Computed values

r2SCAN with independent particles and r2SCAN's gap run on FLi, at the r2SCAN geometry finished: electronic dielectric constant = 1.98 [measured: electronic permittivity = 1.92]
PBE+D3 run on Al2BeO4 (space group Pnma) finished: electronic dielectric constant = 3.16
PBE+U run on inverse spinel CoGa2O4 (space group Imma) finished: electronic dielectric constant = 4.68
HSEsol run on bunsenite (NiO) finished: electronic dielectric constant = 5.31 [measured: electronic permittivity = 5.43]
DFT (PBEsol) run on fergusonite LaNbO4 (space group C2/c) finished: electronic dielectric constant = 4.92
DFT-LDA run on MoNa2O4 (space group Fd-3m) finished: electronic dielectric constant = 3.03
PBE+U run on monoclinic NiO4W finished: electronic dielectric constant = 5.21
DFT (PBEsol) run on BaMnO3 (space group P6_3mc) finished: electronic dielectric constant = 6.13
r2SCANh run on BaZnF4 (space group Cmc21) finished: electronic dielectric constant = 2.34
RPBE run on beta-Ga2O3 (space group C2/m) finished: electronic dielectric constant = 4.25 [measured: electronic permittivity = 3.57 (β)]
r2SCAN with independent particles and HSE06's gap run on cubic BAs (space group F-43m), on the r2SCAN structure finished: electronic dielectric constant = 8.50
HSE06 hybrid DFT run on beta-GaLiO2 finished: electronic dielectric constant = 2.98 [measured: electronic permittivity = 3.017 (along c, ellipsometry)]
r2SCAN meta-GGA run on K2CrO4 (space group Pnma), on the r2SCAN+rVV10 structure finished: electronic dielectric constant = 2.75
DFT (PBEsol) run on chalcopyrite AgGaS2 finished: electronic dielectric constant = 7.62 [measured: electronic permittivity = 5.7 (chalcopyrite)]
revPBE run on brucite (H2MgO2) finished: electronic dielectric constant = 2.29 [measured: electronic permittivity = 2.5 (brucite, single crystal, along c, square of measured refractive index)]
RPBE run on CdCl2-type Cl2Co (remark: it relaxed far from the starting structure) finished: electronic dielectric constant = 3.88
B3LYP run on galena (PbS) (space group Fm-3m) finished: electronic dielectric constant = 11.8 [measured: electronic permittivity = 17.2 (cubic)]
PBE+D3 run on ZrO2 (space group P42/nmc) finished: electronic dielectric constant = 5.50 [measured: electronic permittivity = 4.9 (tetragonal, orientation average)]
r2SCAN meta-GGA run on NdScO3 (space group Pnma) finished: electronic dielectric constant = 4.52
HSE06 hybrid DFT run on spinel CdCr2S4, at the r2SCAN geometry (remark: on the structure from r²SCAN) finished: electronic dielectric constant = 7.31 [measured: electronic permittivity = 7 (normal cubic spinel, single crystal, 300 K, far-infrared reflectivity fit)]
HSE06+D3 run on T′-phase CuNd2O4 finished: electronic dielectric constant = 4.74
HSE06+D3 run on thenardite (Na2SO4) (space group Fddd) finished: electronic dielectric constant = 2.16
HSE06 hybrid DFT run on Ni3(BO3)2 (space group Pnnm), on the r2SCAN+D3 structure (remark: on the structure from r²SCAN+D3) finished: electronic dielectric constant = 3.62
BLYP run on alpha-Bi2O2(SeO3) (space group Aem2) finished: electronic dielectric constant = 4.71
BLYP run on CsCl-type BrTl finished: electronic dielectric constant = 5.05 [measured: electronic permittivity = 5.4 (table mostly at 300 K)]
HSE06 hybrid DFT run on zincblende BrCu, at the r2SCAN geometry (remark: on the structure from r²SCAN) finished: electronic dielectric constant = 4.26 [measured: electronic permittivity = 4.5 (zincblende)]
BLYP run on Al2O4Zn spinel (space group Fd-3m) finished: electronic dielectric constant = 3.42
B3LYP run on Ca2H2Mg5O24Si8 (space group C2/m) finished: electronic dielectric constant = 2.53
r2SCAN meta-GGA run on CaO5Te2 (space group P2_1/c) finished: electronic dielectric constant = 3.54
DFT (PBEsol) run on BaF4Fe (space group Cmc2_1) finished: electronic dielectric constant = 2.98
revPBE+D3 run on ferroelectric LiNbO3 (space group R3c) finished: electronic dielectric constant = 5.30 [measured: electronic permittivity = 4.5 (single crystal, at 1060 nm, square of refractive index at 1.06 um)]
B3LYP run on DyFeO3 orthoferrite finished: electronic dielectric constant = 5.30